Crystal	Symmetry	System	Theory	Remark	Result	experimental value
A-type Y2O3	P-3m1	-	PBEsol	-	volume 13.2 Å³/atom	Y2O3 (Ia-3): volume = 14.90 Å³/atom (295 K, diffraction)
KLiSb2F12	R-3m	-	HSE06@PBE	-	theoretical band gap 7.49 eV	-
ScGaAl2Se6	R3	-	MACE-MPA-0 (machine-learned potential)	-	shear modulus (Hill average) 25.28 GPa; Young's modulus (Hill average) 67.14 GPa; elastic constant C11 102.7 GPa; elastic constant C12 51.42 GPa; elastic constant C13 42.19 GPa; elastic constant C33 108.2 GPa	-
Zn3S2Se	I-4m2	-	WC	-	volume 20.2 Å³/atom	-
thallium gallium telluride	-	isolated sheet	HSE06@PBE	-	theoretical smallest direct gap 1.311 eV	-
LuNi2Si2	I4/mmm	-	r2SCAN	without LO-TO splitting	highest zone-center phonon frequency 425 cm-1	-
CaMg2	I4/mmm	-	PET-OMAD-S (machine-learned potential)	-	formation energy -0.06 eV/atom	CaMg2 (Laves phase, P63/mmc): formation enthalpy = -40.2 kJ/mol (298 K, Sn solution calorimetry)
phi-AgIn2	I4/mcm	+1.6% biaxial strain in the (001) plane	PBE	-	volume 23.7 Å³/atom	unstrained AgIn2 (I4/mcm): volume = 22.17 Å³/atom (diffraction)